Simulation summary

[HSE06] rhombohedral MnRu2Ga (R-3m), (10-10) in-plane biaxial strain of +0.75%: calculated energy band gap = 0.00 eV
[HISS] 1T-niobium(IV) telluride (P-3m1), -0.8% uniaxial deformation along [11-20]: calculated energy band gap = 0.00 eV; vs lab value: unstrained NbTe2 (C2/m): band gap 0 eV (a metal, no gap)
[LDA] monoclinic CsGaSe3 (Cc), shear strain of +4.5% between the [100] and [010] directions: calculated energy band gap = 1.62 eV; vs lab value: CsGaSe3 (P21/c): optical gap 2.17 eV (at an unstated temperature, by diffuse reflectance, on a powder)
[PBEsol+DMFT] trigonal VTaCSe2 (P3m1): calculated energy band gap = 0.00 eV
[HSE06+D3(BJ)] trigonal ordered ZrPtSe2.5Te1.5 (P3m1), +2.4% equibiaxial strain in (0001), other strain components zero: calculated energy band gap = 0.00 eV
[PBEsol] tetragonal Hg2PoTe (P4/mmm): calculated energy band gap = 0.00 eV
[r2SCAN0] trigonal B6NP4As (P3m1), under 2.5 GPa pressure: calculated energy band gap = 1.91 eV
[r2SCAN+D3(BJ)] InSeI (P3m1), on the lattice of InSeBr: calculated energy band gap = 1.49 eV
[HSE06+D3] trigonal ordered Ga0.875Al0.125Se0.625S0.375 (P3m1), (0001) in-plane biaxial strain of +2.25%: calculated energy band gap = 1.72 eV
[HSE06@PBE] hexagonal AgCdCO3H (P-6m2): calculated energy band gap = 3.04 eV
[r2SCAN+D3(BJ)] tetragonal Ag3InGa2Se6 (I-4): calculated energy band gap = 0.69 eV
[PBEsol+DMFT] tetragonal MnCu4Hg5 (P4/mmm): calculated energy band gap = 0.00 eV